Compound, Symmetry, expt., Functional, Remark, Formation energy per atom [eV per atom]
Ca2AuGa3, #8, -, r2SCAN meta-GGA, -, -0.7
ZrNbAl6, C2/m, -, r2SCAN meta-GGA, -, -0.5
MnS, #119, "MnS (Fm-3m): formation enthalpy = -213.4 kJ/mol (298 K, Mills's evaluation of mainly calorimetric measurements)", SCAN+rVV10, -, -1.1
ZnSnSSe, P2/m, -, r2SCAN meta-GGA, -, -0.4
Y3Ag2Al, #164, -, GGA-PBEsol, -, -0.4
Mg2Cd2SSe2Te, #38, -, TM, doubtful: it includes the strain energy of another functional's geometry, -0.8
Bi4P2S3, P-3m1, -, r2SCAN+rVV10, -, -0.2
GaNbO4, C2/m, -, DFT-LDA, doubtful: it includes the strain energy of another functional's geometry, -2.7